Relaxed structures from a DFT study of interstitial Ni in HfSiO4 (I41/amd)

They can include metastable forms and reference structures, such as a clean host or a free molecule. Learned potentials proposed many of the starting structures, and made any amorphous part.

A periodic cell (Hf16NiO64Si16, charge +2, atomic moments summing to 1.9 μB), relaxed in r2SCAN with forces of up to 0.38 eV/Å left:
97
Lattice="6.5812 -6.5812 5.9708 6.5812 6.5812 5.9708 -6.5812 -6.5812 5.9708" pbc="T T T"
Ni 1.644 0.143 1.511
O 1.242 -1.509 2.645
O -1.209 -1.691 2.651
Si -0.002 -1.611 3.74
Hf 3.356 1.68 3.763
O 3.32 -0.426 4.133
O 3.309 -2.856 4.166
O 0.055 -2.841 4.792
O -0.022 -0.391 4.81
Hf 0.027 -4.92 5.215
Si 3.296 -1.624 5.243
O 4.484 -4.922 5.634
O -2.063 -4.848 5.565
O 2.07 1.648 5.589
O 4.506 1.668 5.645
O 2.07 -4.931 5.656
O -4.563 -5.06 5.911
O 2.074 -1.624 6.31
O 4.512 -1.621 6.317
Si 3.281 -4.922 6.738
Si -3.154 -4.85 6.726
Hf 0.003 -1.636 6.73
Hf 6.583 -1.619 6.733
Si 3.268 1.656 6.703
Hf 6.434 4.83 6.668
O -0.024 -6.14 7.133
O -0.003 -3.708 7.131
O 6.48 -3.691 7.119
O 6.588 0.435 7.128
O 6.613 2.856 7.133
O 6.342 -6.144 7.172
O -3.052 -6.144 7.78
O 3.314 -6.138 7.817
O -3.19 -3.692 7.832
O 3.293 -3.709 7.821
O 3.271 0.445 7.79
O 3.264 2.87 7.789
Hf 3.275 -8.21 8.233
Si 0.009 -4.923 8.211
Si 6.442 -4.849 8.224
Hf 3.285 -1.638 8.218
Si 6.599 1.636 8.212
Hf -3.143 -8.332 8.283
O -1.163 -8.254 8.645
O 1.238 -8.199 8.63
O -1.219 -1.622 8.634
O 1.214 -1.623 8.641
O 5.352 -1.643 8.647
O 7.789 -1.647 8.628
O 7.849 -5.058 9.047
O -1.192 -4.921 9.316
O 1.22 -4.931 9.294
O 7.803 1.644 9.301
O 5.371 1.656 9.263
O 5.35 -4.846 9.384
Hf 3.326 1.657 9.645
Si 0.051 -8.222 9.727
Hf 3.263 -4.92 9.74
Si -0.006 -1.623 9.71
Si 6.577 -1.644 9.715
Hf 9.862 1.631 9.728
O 3.25 -9.456 10.137
O 3.308 -7.007 10.127
O 9.835 -2.857 10.124
O 3.313 -0.39 10.138
O 9.858 -0.423 10.128
O 3.231 -2.838 10.159
O 0.037 -9.438 10.797
O 0.012 -7.005 10.793
O -0.017 -2.857 10.786
O 6.623 -2.876 10.784
O -0.03 -0.425 10.82
O 6.564 -0.427 10.795
Hf -0.063 -11.482 11.184
Si 3.294 -8.225 11.207
Hf 0.012 -4.952 11.193
Si 3.291 -1.608 11.211
Si 9.822 -1.64 11.194
Hf 6.544 -4.927 11.275
O 2.069 -4.938 11.622
O 4.502 -4.925 11.659
O 2.082 -8.228 12.294
O 4.52 -8.224 12.274
O 4.499 -1.69 12.299
O 11.035 -1.671 12.277
O 8.634 -1.619 12.291
O 2.048 -1.504 12.307
Si 3.274 -4.945 12.71
Hf 6.596 -1.631 12.691
O 6.603 -6.136 13.13
O 6.61 -3.712 13.132
O 3.283 -6.147 13.794
O 3.259 -3.725 13.788
Hf 3.291 -8.2 14.185
Si 6.604 -4.926 14.219
O 5.365 -4.914 15.275
O 7.804 -4.934 15.332

A periodic cell (Hf16NiO64Si16, charge +4), relaxed in r2SCAN with forces of up to 0.39 eV/Å left:
97
Lattice="6.5812 -6.5812 5.9708 6.5812 6.5812 5.9708 -6.5812 -6.5812 5.9708" pbc="T T T"
Ni 1.642 0.142 1.495
O -1.188 -1.685 2.627
O 1.277 -1.382 2.623
Si -0.009 -1.562 3.737
Hf 3.407 1.678 3.787
O 3.341 -0.438 4.129
O 3.315 -2.876 4.172
O 0.098 -2.823 4.742
O -0.019 -0.359 4.816
Hf 0.032 -4.926 5.194
Si 3.301 -1.633 5.245
O -2.108 -4.866 5.533
O 2.056 1.638 5.537
O 4.51 1.672 5.632
O 4.478 -4.972 5.651
O 2.063 -4.938 5.656
O -4.632 -5.179 6.111
O 2.077 -1.631 6.308
O 4.513 -1.635 6.319
Hf 6.378 4.776 6.62
Si -3.123 -4.855 6.738
Si 3.266 -4.93 6.749
Hf 0.008 -1.643 6.732
Hf 6.578 -1.626 6.738
Si 3.249 1.652 6.664
O -0.042 -6.142 7.111
O -0.012 -3.718 7.103
O 6.417 -3.724 7.089
O 6.59 0.422 7.118
O 6.652 2.847 7.127
O 6.416 -6.21 7.175
O 3.25 2.868 7.75
O -3.13 -6.212 7.759
O 3.327 -6.142 7.829
O -3.13 -3.725 7.849
O 3.299 -3.719 7.835
O 3.26 0.442 7.752
Hf 3.266 -8.206 8.223
Si 0.02 -4.929 8.19
Si 6.413 -4.854 8.2
Hf 3.279 -1.645 8.209
Si 6.619 1.621 8.199
Hf -3.093 -8.39 8.321
O -1.146 -8.259 8.647
O 1.245 -8.194 8.621
O 7.779 -1.692 8.618
O -1.228 -1.638 8.618
O 1.211 -1.629 8.632
O 5.338 -1.664 8.652
O 7.925 -5.179 8.818
O 5.388 1.664 9.243
O -1.192 -4.973 9.288
O 1.223 -4.938 9.282
O 7.808 1.618 9.301
O 5.4 -4.867 9.407
Hf 3.367 1.66 9.549
Si 0.073 -8.233 9.729
Hf 3.255 -4.925 9.743
Si 6.569 -1.664 9.711
Si -0.016 -1.632 9.691
Hf 9.847 1.597 9.733
O 3.244 -9.478 10.122
O 3.313 -7.02 10.122
O 9.815 -2.875 10.118
O 3.312 -0.362 10.125
O 9.846 -0.441 10.113
O 3.188 -2.824 10.197
O 0.053 -9.455 10.792
O 0.021 -7.024 10.798
O -0.028 -2.875 10.766
O 6.623 -2.896 10.788
O -0.059 -0.439 10.807
O 6.553 -0.438 10.786
Hf -0.121 -11.487 11.153
Si 3.299 -8.244 11.197
Hf 0.021 -4.981 11.177
Si 9.795 -1.652 11.18
Si 3.295 -1.565 11.204
Hf 6.498 -4.919 11.363
O 2.059 -4.964 11.609
O 4.477 -4.917 11.665
O 2.09 -8.271 12.293
O 4.529 -8.244 12.257
O 4.473 -1.688 12.316
O 11.013 -1.68 12.262
O 8.622 -1.615 12.287
O 2.006 -1.38 12.309
Si 3.247 -4.96 12.711
Hf 6.604 -1.624 12.682
O 6.605 -6.138 13.157
O 6.617 -3.711 13.161
O 3.277 -6.159 13.791
O 3.214 -3.735 13.785
Hf 3.29 -8.206 14.176
Si 6.617 -4.929 14.246
O 5.358 -4.907 15.278
O 7.811 -4.945 15.372

A periodic cell (Hf16NiO64Si16), relaxed in r2SCAN with forces of up to 0.15 eV/Å left:
97
Lattice="6.5812 -6.5812 5.9708 6.5812 6.5812 5.9708 -6.5812 -6.5812 5.9708" pbc="T T T"
O -1.204 -1.737 2.649
O 1.227 -1.668 2.641
Si 0.022 -1.667 3.733
Hf 3.294 1.634 3.724
O 3.266 -2.845 4.112
O 3.305 -0.427 4.149
O 0.028 -2.873 4.821
O -0.005 -0.429 4.785
Hf 0.043 -4.945 5.238
Si 3.301 -1.654 5.218
O 4.514 -4.743 5.509
O -4.482 -4.952 5.63
O -2.044 -4.95 5.642
O 2.119 -4.947 5.642
O 2.097 1.625 5.634
O 4.529 1.637 5.643
O 2.087 -1.657 6.301
O 4.523 -1.671 6.295
Si -3.268 -4.948 6.714
Si 3.378 -4.924 6.697
Hf 0.018 -1.657 6.715
Hf 6.596 -1.66 6.719
Si 3.309 1.608 6.715
Hf 6.632 4.855 6.689
O 0.025 -6.162 7.14
O 6.736 -6.159 7.132
O 0.028 -3.726 7.138
O 6.607 -3.723 7.112
O 6.593 0.401 7.138
O 6.627 2.819 7.121
Ni 4.916 -6.423 7.527
O -3.277 -6.165 7.793
O 3.095 -6.171 7.818
O -3.279 -3.728 7.789
O 3.305 -3.731 7.811
O 3.317 0.392 7.792
O 3.281 2.81 7.813
Hf 3.254 -8.314 8.238
Hf -3.28 -8.234 8.209
Si 0.017 -4.942 8.217
Si 6.548 -4.896 8.24
Hf 3.308 -1.672 8.21
Si 6.6 1.616 8.217
O -1.217 -8.238 8.627
O 1.208 -8.249 8.63
O -1.202 -1.665 8.623
O 5.381 -1.669 8.634
O 7.815 -1.653 8.628
O 1.236 -1.644 8.627
O -1.209 -4.946 9.286
O 1.221 -4.935 9.311
O 7.803 -4.938 9.287
O 5.38 1.64 9.288
O 7.812 1.629 9.298
O 5.407 -4.722 9.419
Si -0.005 -8.237 9.705
Hf 3.296 -4.941 9.726
Si 0.014 -1.654 9.699
Si 6.602 -1.649 9.712
Hf 3.318 1.612 9.709
Hf 9.888 1.652 9.694
O 3.288 -9.47 10.132
O 3.323 -7.033 10.118
O 3.287 -2.878 10.126
O 9.869 -2.878 10.103
O 3.32 -0.446 10.118
O 9.909 -0.436 10.143
O 0.031 -9.453 10.775
O 0.004 -7.022 10.783
O 0.036 -2.881 10.773
O 6.64 -2.84 10.818
O -0.008 -0.445 10.79
O 6.597 -0.423 10.783
Hf 0.029 -11.513 11.165
Si 3.308 -8.242 11.205
Hf 0.011 -4.96 11.192
Hf 6.604 -4.924 11.212
Si 3.321 -1.661 11.196
Si 9.88 -1.675 11.196
O 2.09 -4.965 11.609
O 4.524 -4.968 11.64
O 2.088 -8.232 12.278
O 4.527 -8.247 12.279
O 11.105 -1.769 12.271
O 2.104 -1.659 12.27
O 4.534 -1.662 12.273
O 8.674 -1.673 12.287
Si 3.3 -4.96 12.7
Hf 6.599 -1.649 12.69
O 6.617 -6.173 13.094
O 6.614 -3.727 13.107
O 3.292 -6.175 13.778
O 3.293 -3.73 13.762
Hf 3.306 -8.24 14.188
Si 6.611 -4.957 14.169
O 5.387 -4.961 15.227
O 7.819 -4.961 15.262

A periodic cell (Hf16NiO64Si16, charge -2), relaxed in r2SCAN with forces of up to 0.21 eV/Å left:
97
Lattice="6.5812 -6.5812 5.9708 6.5812 6.5812 5.9708 -6.5812 -6.5812 5.9708" pbc="T T T"
Ni 1.441 -0.177 2.33
O 1.374 -2.102 2.728
O -1.21 -1.7 2.654
Si 0.091 -1.493 3.657
Hf 3.229 1.68 3.779
O 3.403 -2.853 4.137
O 3.321 -0.409 4.171
O -0.009 -2.768 4.803
O -0.021 -0.396 4.904
Hf -0.033 -4.841 5.204
Si 3.335 -1.646 5.22
O 4.38 -4.784 5.528
O -4.541 -4.983 5.622
O -2.111 -4.928 5.648
O 2.01 -4.923 5.641
O 4.5 1.648 5.641
O 2.08 1.621 5.701
O 2.109 -1.663 6.288
O 4.534 -1.647 6.319
Si -3.347 -4.958 6.72
Si 3.258 -4.922 6.689
Hf 6.603 -1.712 6.747
Hf 0.006 -1.614 6.676
Si 3.311 1.636 6.745
Hf 6.574 5.053 6.737
O 5.957 -6.043 6.86
O -0.03 -6.129 7.13
O 6.645 -3.763 7.14
O -0.023 -3.698 7.125
O 6.579 0.417 7.149
O 6.532 2.855 7.078
O -3.259 -6.208 7.783
O 3.263 -6.153 7.757
O -3.323 -3.748 7.803
O 3.291 -3.724 7.788
O 3.326 0.418 7.817
O 3.295 2.857 7.812
Hf -3.206 -8.348 8.192
Hf 3.34 -8.23 8.206
Si 6.67 -5.131 8.188
Si -0.016 -4.915 8.212
Hf 3.306 -1.659 8.203
Si 6.564 1.672 8.188
O -1.157 -8.216 8.623
O 1.26 -8.212 8.632
O 1.241 -1.658 8.596
O -1.208 -1.636 8.616
O 5.379 -1.645 8.626
O 7.813 -1.631 8.657
O 5.385 -4.956 9.289
O -1.232 -4.916 9.289
O 1.222 -4.932 9.266
O 5.354 1.681 9.287
O 7.787 1.679 9.267
O 7.762 -4.511 9.502
Si 0.047 -8.21 9.713
Hf 3.349 -4.951 9.671
Si 0.025 -1.657 9.678
Si 6.58 -1.604 9.721
Hf 3.269 1.637 9.721
Hf 9.848 1.658 9.686
O 3.281 -9.457 10.127
O 3.316 -7.024 10.112
O 3.326 -2.878 10.091
O 9.919 -2.837 10.114
O 3.307 -0.448 10.12
O 9.88 -0.41 10.127
O 0.011 -2.876 10.735
O 0.059 -0.432 10.734
O 0.011 -9.428 10.786
O 0.023 -6.998 10.787
O 6.582 -0.355 10.763
O 6.492 -2.757 10.858
Hf -0.094 -11.515 11.213
Si 3.299 -8.238 11.195
Hf 0.001 -4.916 11.195
Hf 6.586 -4.867 11.178
Si 3.302 -1.676 11.185
Si 9.876 -1.632 11.197
O 2.078 -4.958 11.598
O 4.505 -4.959 11.591
O 2.085 -1.734 12.241
O 2.08 -8.237 12.273
O 4.496 -8.246 12.291
O 4.515 -1.662 12.272
O 11.07 -1.678 12.278
O 8.646 -1.645 12.256
Si 3.296 -4.995 12.665
Hf 6.59 -1.604 12.691
O 6.584 -6.146 13.132
O 6.577 -3.695 13.114
O 3.277 -6.2 13.751
O 3.366 -3.797 13.752
Hf 3.303 -8.25 14.182
Si 6.586 -4.922 14.183
O 7.812 -4.913 15.238
O 5.362 -4.941 15.253

A periodic cell (Hf16NiO64Si16, charge -4), relaxed in r2SCAN with forces of up to 0.12 eV/Å left:
97
Lattice="6.5812 -6.5812 5.9708 6.5812 6.5812 5.9708 -6.5812 -6.5812 5.9708" pbc="T T T"
Ni 1.752 0.203 1.927
O 1.237 -1.658 2.633
O -1.205 -1.625 2.649
Hf 3.187 1.64 3.632
Si 0.015 -1.586 3.72
O 3.298 -2.866 4.151
O 3.399 -0.426 4.177
O -0.005 -2.829 4.796
O 0.016 -0.411 4.839
Hf -0.068 -4.931 5.238
Si 3.309 -1.654 5.217
O -4.504 -4.829 5.536
O -2.148 -5.043 5.577
O 2.04 -4.897 5.619
O 4.46 -4.898 5.607
O 2.05 1.562 5.696
O 4.535 1.575 5.781
O 2.073 -1.665 6.284
O 4.498 -1.689 6.333
Si 3.256 -4.949 6.688
Hf -0.018 -1.686 6.706
Hf 6.578 -1.69 6.732
Hf 6.611 4.948 6.661
Si -3.339 -5.229 6.839
Si 3.272 1.595 6.752
O 6.374 -6.174 6.951
O 0.146 -6.172 7.066
O -0.212 -3.784 7.11
O 6.588 -3.739 7.147
O 6.555 2.852 7.137
O 6.604 0.39 7.168
O -3.304 -3.713 7.731
O 3.27 -6.179 7.755
O 3.247 -3.752 7.789
O 3.246 0.383 7.842
O 3.258 2.842 7.805
O -2.076 -5.841 7.963
Hf 3.32 -8.261 8.19
Hf -3.181 -8.125 8.157
Si -0.384 -5.049 8.218
Hf 3.281 -1.672 8.21
Si 6.563 1.635 8.205
Si 6.808 -4.942 8.331
O -1.117 -8.268 8.601
O 1.198 -1.754 8.579
O -1.232 -1.649 8.613
O 5.353 -1.647 8.623
O 7.779 -1.64 8.641
O 1.282 -8.249 8.659
O 1.052 -5.033 9.238
O 5.389 -4.987 9.289
O 5.342 1.641 9.278
O 7.779 1.678 9.279
O -1.231 -4.544 9.566
O 7.676 -4.197 9.603
Si 0.052 -8.234 9.716
Hf 3.251 -4.971 9.65
Si -0.005 -1.672 9.671
Si 6.555 -1.641 9.717
Hf 9.849 1.67 9.683
Hf 3.251 1.628 9.767
O 3.343 -9.431 10.095
O 3.296 -7.021 10.104
O 3.36 -2.901 10.061
O 9.877 -2.824 10.095
O 3.204 -0.5 10.116
O 9.861 -0.397 10.14
O 0.06 -0.416 10.681
O 6.607 -0.381 10.737
O 0.001 -9.443 10.794
O -0.028 -7.022 10.788
O 0.013 -2.808 10.818
O 6.346 -2.729 10.908
Hf 0.011 -11.525 11.218
Si 3.291 -8.236 11.185
Hf -0.041 -4.905 11.185
Hf 6.56 -4.851 11.203
Si 3.26 -1.719 11.191
Si 9.866 -1.639 11.18
O 2.067 -4.955 11.564
O 4.478 -4.944 11.602
O 2.063 -8.232 12.246
O 2.041 -2.022 12.173
O 4.501 -8.212 12.261
O 8.645 -1.682 12.254
O 11.073 -1.674 12.265
O 4.479 -1.601 12.272
Si 3.261 -4.946 12.679
Hf 6.583 -1.606 12.691
O 6.547 -6.198 13.14
O 6.571 -3.736 13.105
O 3.25 -6.178 13.747
O 3.3 -3.745 13.773
Hf 3.273 -8.31 14.172
Si 6.557 -4.959 14.179
O 7.782 -4.925 15.228
O 5.344 -4.935 15.255

A periodic cell (Hf16NiO64Si16, charge -4, atomic moments summing to 1.4 μB), relaxed in r2SCAN with forces of up to 0.25 eV/Å left:
97
Lattice="6.5812 -6.5812 5.9708 6.5812 6.5812 5.9708 -6.5812 -6.5812 5.9708" pbc="T T T"
Ni 1.77 0.108 1.87
O 1.28 -1.691 2.706
O -1.181 -1.634 2.653
Hf 3.256 1.636 3.635
Si 0.023 -1.627 3.74
O 3.31 -2.846 4.135
O 3.4 -0.422 4.183
O -0.022 -2.855 4.82
O 0.025 -0.425 4.826
Si 3.308 -1.65 5.224
Hf -0.085 -4.948 5.252
O -4.517 -4.783 5.533
O -2.165 -5.049 5.593
O 2.012 -4.9 5.62
O 4.404 -4.808 5.557
O 2.055 1.592 5.699
O 4.54 1.574 5.783
O 2.067 -1.667 6.283
O 4.498 -1.677 6.337
Si 3.239 -4.931 6.68
Hf -0.02 -1.695 6.723
Hf 6.582 -1.677 6.725
Hf 6.649 5.012 6.7
Si -3.367 -5.171 6.849
Si 3.274 1.607 6.756
O 6.035 -6.055 6.952
O 0.145 -6.187 7.074
O -0.205 -3.781 7.119
O 6.579 -3.708 7.138
O 6.583 2.854 7.148
O 6.605 0.393 7.173
O 3.245 -6.165 7.746
O -3.313 -3.693 7.742
O 3.23 -3.739 7.787
O 3.244 0.39 7.843
O 3.27 2.848 7.812
O -2.074 -5.837 7.97
Hf -3.158 -8.173 8.183
Hf 3.341 -8.248 8.186
Si -0.376 -5.05 8.216
Si 6.65 -5.018 8.205
Hf 3.282 -1.665 8.218
Si 6.564 1.639 8.212
O -1.106 -8.271 8.602
O 1.199 -1.723 8.584
O 7.783 -1.655 8.627
O -1.228 -1.642 8.643
O 5.351 -1.641 8.63
O 1.294 -8.247 8.656
O 1.06 -5.038 9.236
O 5.34 -4.98 9.288
O 5.339 1.635 9.285
O 7.775 1.669 9.293
O 7.682 -4.513 9.491
Hf 3.223 -4.968 9.649
O -1.209 -4.516 9.566
Si 0.065 -8.22 9.715
Si 0.01 -1.653 9.697
Si 6.567 -1.644 9.703
Hf 9.84 1.673 9.684
Hf 3.244 1.638 9.778
O 3.364 -9.423 10.093
O 3.305 -7.015 10.101
O 3.357 -2.902 10.058
O 9.83 -2.825 10.099
O 3.207 -0.495 10.13
O 9.86 -0.397 10.136
O 0.068 -0.391 10.71
O 6.603 -0.402 10.74
O -0.003 -9.429 10.789
O -0.024 -7.004 10.784
O 0.075 -2.791 10.834
O 6.472 -2.784 10.852
Hf -0.017 -11.509 11.22
Si 3.301 -8.23 11.184
Hf -0.026 -4.87 11.204
Hf 6.562 -4.892 11.172
Si 3.288 -1.726 11.195
Si 9.867 -1.635 11.185
O 2.071 -4.957 11.573
O 4.486 -4.944 11.605
O 2.066 -8.219 12.237
O 2.118 -2.027 12.235
O 4.506 -8.202 12.269
O 8.652 -1.675 12.265
O 11.073 -1.659 12.262
O 4.527 -1.619 12.255
Si 3.272 -4.951 12.68
Hf 6.605 -1.625 12.681
O 6.544 -6.198 13.127
O 6.566 -3.738 13.096
O 3.249 -6.182 13.747
O 3.325 -3.757 13.785
Hf 3.274 -8.3 14.172
Si 6.558 -4.958 14.171
O 7.785 -4.926 15.215
O 5.35 -4.942 15.255

A periodic cell (Hf16NiO64Si16, charge -3, atomic moments summing to 0.6 μB), relaxed in r2SCAN with forces of up to 0.22 eV/Å left:
97
Lattice="6.5812 -6.5812 5.9708 6.5812 6.5812 5.9708 -6.5812 -6.5812 5.9708" pbc="T T T"
Ni 1.748 0.175 1.851
O 1.228 -1.656 2.645
O -1.206 -1.643 2.645
Hf 3.248 1.634 3.632
Si 0.003 -1.619 3.73
O 3.305 -2.858 4.145
O 3.386 -0.429 4.173
O -0.01 -2.847 4.806
O 0.02 -0.413 4.812
Hf -0.064 -4.943 5.247
Si 3.302 -1.654 5.226
O -4.503 -4.821 5.542
O -2.144 -5.029 5.584
O 2.05 -4.897 5.613
O 4.473 -4.912 5.616
O 2.047 1.571 5.693
O 4.52 1.578 5.752
O 2.065 -1.661 6.288
O 4.497 -1.68 6.331
Si 3.259 -4.947 6.691
Hf -0.023 -1.692 6.719
Hf 6.577 -1.675 6.731
Si 3.268 1.6 6.748
Hf 6.584 4.919 6.677
Si -3.327 -5.164 6.842
O 6.408 -6.156 7.021
O 0.153 -6.181 7.069
O -0.193 -3.779 7.114
O 6.576 -3.727 7.131
O 6.553 2.848 7.14
O 6.596 0.394 7.163
O -3.302 -3.695 7.744
O 3.267 -6.178 7.757
O 3.244 -3.748 7.792
O 3.251 0.389 7.839
O 3.264 2.843 7.805
O -2.076 -5.842 7.959
Hf 3.31 -8.256 8.198
Hf -3.173 -8.136 8.188
Si -0.366 -5.048 8.209
Hf 3.278 -1.667 8.217
Si 6.563 1.63 8.212
Si 6.728 -4.933 8.273
O -1.124 -8.273 8.604
O 1.195 -1.724 8.592
O 7.777 -1.659 8.635
O -1.233 -1.647 8.63
O 5.347 -1.649 8.625
O 1.273 -8.249 8.651
O 1.062 -5.043 9.239
O 5.374 -4.994 9.27
O 5.342 1.637 9.282
O 7.781 1.673 9.282
O 7.698 -4.388 9.538
O -1.214 -4.533 9.554
Si 0.05 -8.231 9.713
Hf 3.224 -4.968 9.653
Si -0.004 -1.661 9.69
Si 6.555 -1.643 9.709
Hf 9.848 1.665 9.685
Hf 3.257 1.635 9.768
O 3.339 -9.427 10.095
O 3.289 -7.015 10.104
O 3.328 -2.901 10.081
O 9.857 -2.84 10.102
O 3.221 -0.486 10.116
O 9.856 -0.409 10.13
O 0.029 -0.413 10.722
O 6.601 -0.396 10.741
O 0.002 -9.439 10.79
O -0.034 -7.018 10.785
O 0.045 -2.809 10.83
O 6.417 -2.77 10.871
Hf 0.016 -11.51 11.2
Si 3.291 -8.23 11.187
Hf -0.031 -4.905 11.187
Hf 6.555 -4.881 11.198
Si 3.27 -1.703 11.192
Si 9.861 -1.646 11.18
O 2.061 -4.94 11.577
O 4.477 -4.944 11.598
O 2.061 -8.22 12.247
O 2.051 -1.894 12.217
O 4.502 -8.203 12.264
O 8.649 -1.682 12.263
O 11.075 -1.671 12.26
O 4.492 -1.611 12.269
Si 3.265 -4.936 12.681
Hf 6.587 -1.62 12.68
O 6.541 -6.195 13.126
O 6.569 -3.738 13.101
O 3.252 -6.165 13.754
O 3.298 -3.725 13.768
Hf 3.27 -8.291 14.17
Si 6.554 -4.959 14.174
O 7.777 -4.937 15.231
O 5.345 -4.933 15.256

A periodic cell (Hf16NiO64Si16, charge -1, atomic moments summing to 0.8 μB), relaxed in r2SCAN with forces of up to 0.20 eV/Å left:
97
Lattice="6.5812 -6.5812 5.9708 6.5812 6.5812 5.9708 -6.5812 -6.5812 5.9708" pbc="T T T"
O -1.222 -1.695 2.646
O 1.218 -1.649 2.639
Si 0.013 -1.627 3.726
Hf 3.256 1.618 3.702
O 3.29 -2.859 4.118
O 3.297 -0.442 4.144
O 0.022 -2.848 4.804
O -0.023 -0.41 4.798
Hf 0.074 -4.924 5.237
Si 3.299 -1.663 5.218
O 4.532 -4.88 5.524
O -2.021 -4.952 5.646
O -4.445 -4.934 5.601
O 2.151 -4.933 5.632
O 2.105 1.627 5.627
O 4.534 1.617 5.631
O 2.082 -1.657 6.291
O 4.516 -1.677 6.3
Si -3.256 -4.956 6.706
Si 3.412 -4.984 6.737
Hf 6.593 -1.685 6.734
Hf 0.011 -1.642 6.704
Si 3.319 1.597 6.705
Hf 6.644 4.905 6.665
O 6.805 -6.163 7.018
O 0.041 -6.153 7.141
O 0.033 -3.722 7.128
O 6.601 -3.728 7.116
O 6.598 0.406 7.14
O 6.62 2.841 7.118
O 2.957 -6.256 7.751
O -3.271 -6.179 7.777
O -3.281 -3.742 7.788
O 3.279 -3.74 7.796
O 3.316 0.384 7.787
O 3.305 2.801 7.799
Ni 4.903 -6.398 7.86
Hf 3.216 -8.318 8.237
Hf -3.287 -8.248 8.202
Si 0.03 -4.934 8.22
Hf 3.306 -1.692 8.212
Si 6.608 1.632 8.206
Si 6.43 -4.925 8.254
O 1.181 -8.287 8.631
O -1.232 -8.229 8.629
O -1.208 -1.677 8.609
O 1.231 -1.661 8.607
O 7.814 -1.649 8.627
O 5.383 -1.643 8.652
O -1.213 -4.95 9.273
O 7.764 -4.984 9.277
O 1.224 -4.914 9.319
O 7.819 1.648 9.292
O 5.389 1.653 9.28
O 5.457 -4.389 9.537
Si -0.025 -8.246 9.712
Hf 3.381 -4.957 9.681
Si 0.013 -1.67 9.677
Si 6.613 -1.628 9.721
Hf 3.328 1.61 9.707
Hf 9.899 1.634 9.706
O 3.286 -9.476 10.124
O 3.27 -7.045 10.121
O 3.271 -2.874 10.112
O 9.879 -2.891 10.101
O 9.883 -0.463 10.132
O 3.314 -0.447 10.119
O 0.007 -0.451 10.742
O 0.001 -9.459 10.783
O 0 -7.029 10.783
O 0.02 -2.877 10.768
O 6.604 -0.388 10.777
O 6.731 -2.77 10.871
Hf 0.056 -11.53 11.189
Si 3.291 -8.253 11.2
Hf 0.032 -4.96 11.182
Hf 6.603 -4.873 11.201
Si 3.322 -1.67 11.187
Si 9.884 -1.69 11.197
O 2.088 -4.972 11.619
O 4.526 -5.012 11.65
O 2.08 -8.256 12.282
O 4.515 -8.253 12.268
O 2.114 -1.684 12.268
O 4.541 -1.669 12.259
O 8.683 -1.719 12.29
O 11.117 -1.706 12.257
Si 3.297 -4.976 12.698
Hf 6.607 -1.636 12.693
O 6.626 -6.175 13.107
O 6.601 -3.727 13.109
O 3.286 -6.186 13.786
O 3.306 -3.741 13.759
Hf 3.296 -8.25 14.179
Si 6.61 -4.956 14.174
O 5.388 -4.959 15.229
O 7.828 -4.948 15.253

A periodic cell (Hf16NiO64Si16, charge +1, atomic moments summing to 1 μB), relaxed in r2SCAN with forces of up to 0.21 eV/Å left:
97
Lattice="6.5812 -6.5812 5.9708 6.5812 6.5812 5.9708 -6.5812 -6.5812 5.9708" pbc="T T T"
O -1.218 -1.69 2.65
O 1.224 -1.514 2.619
Si -0.001 -1.611 3.723
Hf 3.313 1.679 3.771
O 3.287 -2.847 4.141
O 3.297 -0.417 4.127
O 0.057 -2.839 4.783
O -0.02 -0.4 4.802
Hf 0.027 -4.913 5.208
Si 3.29 -1.623 5.224
O 2.073 -4.933 5.635
O 4.486 -4.905 5.613
O -2.049 -4.849 5.591
O 2.084 1.651 5.641
O 4.512 1.655 5.643
O -4.512 -5 5.751
O 2.077 -1.62 6.303
O 4.512 -1.631 6.295
Si 3.286 -4.927 6.716
Si -3.185 -4.844 6.718
Hf 0.003 -1.626 6.713
Hf 6.586 -1.629 6.724
Si 3.294 1.65 6.724
Hf 6.489 4.855 6.673
O -0.014 -6.132 7.125
O 0 -3.701 7.125
O 6.567 -3.702 7.117
O 6.59 0.429 7.124
O 6.588 2.848 7.123
Ni -4.974 -6.429 7.244
O 6.32 -6.131 7.153
O -3.121 -6.126 7.771
O 3.301 -6.144 7.793
O -3.249 -3.683 7.823
O 3.286 -3.711 7.789
O 3.296 0.436 7.806
O 3.287 2.866 7.803
Hf -3.208 -8.299 8.234
Hf 3.283 -8.218 8.221
Si 0.002 -4.917 8.207
Si 6.539 -4.872 8.237
Hf 3.293 -1.647 8.206
Si 6.588 1.635 8.206
O -1.191 -8.23 8.631
O 1.228 -8.205 8.622
O -1.218 -1.614 8.62
O 1.22 -1.634 8.63
O 5.363 -1.633 8.623
O 7.797 -1.637 8.63
O -1.21 -4.92 9.296
O 1.219 -4.927 9.285
O 5.347 -4.873 9.325
O 7.778 -4.884 9.315
O 5.369 1.647 9.273
O 7.805 1.653 9.281
Si 0.026 -8.215 9.707
Hf 3.288 -4.934 9.706
Si -0.004 -1.629 9.696
Si 6.576 -1.627 9.706
Hf 3.31 1.644 9.678
Hf 9.866 1.645 9.703
O 3.254 -9.455 10.132
O 3.303 -7.012 10.113
O 3.303 -2.862 10.097
O 9.857 -2.847 10.122
O 3.292 -0.419 10.145
O 9.866 -0.416 10.12
O 0.015 -9.434 10.78
O 0.008 -7.003 10.782
O -0.036 -2.86 10.766
O 6.579 -2.835 10.798
O -0.01 -0.425 10.798
O 6.573 -0.405 10.779
Hf -0.057 -11.481 11.175
Si 3.291 -8.224 11.197
Hf 0.013 -4.943 11.183
Hf 6.575 -4.908 11.215
Si 3.304 -1.666 11.188
Si 9.839 -1.632 11.194
O 2.075 -4.928 11.609
O 4.508 -4.929 11.622
O 2.078 -8.218 12.28
O 4.515 -8.229 12.266
O 2.07 -1.738 12.259
O 4.505 -1.661 12.286
O 11.048 -1.66 12.274
O 8.637 -1.623 12.279
Si 3.29 -4.94 12.687
Hf 6.587 -1.625 12.683
O 6.6 -6.138 13.109
O 6.6 -3.703 13.115
O 3.288 -6.147 13.771
O 3.298 -3.732 13.781
Hf 3.29 -8.196 14.181
Si 6.599 -4.924 14.188
O 5.371 -4.921 15.261
O 7.8 -4.931 15.294
